hexagonal RuSc₆Te₂ [P6̄2m, hexagonal] by PET-OMAD-S (machine-learned potential) → cell volume per atom 21.2 Å³/atom
hexagonal Ti₅Mg [P6̄m2, hexagonal], (112̄0)-oriented surface, thickness t = 5.8 Å by DFT (LDA) → electronic density of states near the Fermi level (within about 0.2 eV) 1.425 states/eV per atom
rhombohedral BiFe₂CaO₆ [R3, rhombohedral], Mn-for-Fe substitution (site 2 of 2), 25% Mn doping by DFT-r2SCAN → electronic density of states near the Fermi level (within about 0.4 eV) 0.155 states/eV per atom, spin polarization near E_F 30.34 %, net spin magnetization integrated over the cell 17 μB, max. atomic spin moment m_s 3.849 μB
rhombohedral potassium lanthanum sulfide [R3̄m, rhombohedral], (112̄0)-oriented surface, thickness t = 6.4 Å by HSE12s → IP 4.71 eV
trigonal MnSrTeO₆ [P312, trigonal] by DFT-HSE06 → a-axis length 5.060 Å, c-axis length 5.432 Å
rhombohedral CuLaO₃, vanadium-for-La substitution, 1 of 8 replaced by DFT-PBEsol → relative change in volume per atom 0.343 %
orthorhombic AlGa₅N₆ [Pmm2, orthorhombic], Ge-for-Ga substitution (site 1 of 3), 1 of 20 replaced by PET-OMat-S (machine-learned potential) → ΔE_sub 0.64 eV
tetragonal Ir₅MnMg₂B₂ [P4/mbm, tetragonal], neutral Ir antisite on the Mn site, supercell of 40 atoms by DFT-PBEsol (remark: not the ground state) → electronic density of states near the Fermi level (within about 0.4 eV) 0.411 states/eV per atom, spin polarization near E_F 33.63 %, net spin magnetization integrated over the cell 7.593 μB, max. atomic spin moment m_s 2.922 μB
gadolinium phosphide, (001) film, ~8 Å thick by DFT-PBEsol → vacuum work function 3.86 eV
cubic Au₇Rh [Fm3̄m, cubic] by SOGGA11 → electronic density of states near the Fermi level (within about 0.4 eV) 0.602 states/eV per atom
monoclinic RhPtCa₂Si₂ [P2₁/m, monoclinic] by DFT-r2SCAN → electronic density of states near the Fermi level (within about 0.4 eV) 0.514 states/eV per atom
tetragonal ordered In₀.₂₅Ga₀.₇₅P₀.₅Sb₀.₅ [P4̄m2, tetragonal], neutral In antisite on the Ga site (next to 4 Sb), 32-atom supercell, referenced to the pure elements by WC (remark: doubtful: it includes the strain energy of another functional's geometry) → ΔE_f 0.42 eV
ferroelectric orthorhombic hafnium oxide, Br-for-O substitution (3-fold site), 1 of 16 replaced by DFT-HSE06 → calculated widest DOS gap near the Fermi level E_F 3.855 eV, calculated ε(lowest unoccupied) − ε(highest occupied) 1.139 eV, net spin magnetization integrated over the cell 1 μB, max. atomic spin moment m_s 0.197 μB [expt.: undoped HfO2 (monoclinic, P21/c): band gap = 5.54 eV (single crystal, optical measurement quoted from earlier work)]
tetragonal CoLaAs₂ [P4/nmm, tetragonal] by DFT-PBEsol → electronic density of states near the Fermi level (within about 0.2 eV) 0.618 states/eV per atom, spin polarization near E_F 24.86 %, max. atomic spin moment m_s 0.348 μB
CuAgHgSiSe2Te2 [Aem2] by DFT-HSE06 → median optical transition energy 4.445 eV
monoclinic TaTi₂Zr₃N₆ [C2/m, monoclinic], (010)-oriented surface, thickness t = 14.0 Å by DFT-r2SCAN → average nearest-neighbor distance 2.127 Å, distance between the top and bottom atomic planes of the slab 12.43 Å, shortest nearest-neighbor distance 1.976 Å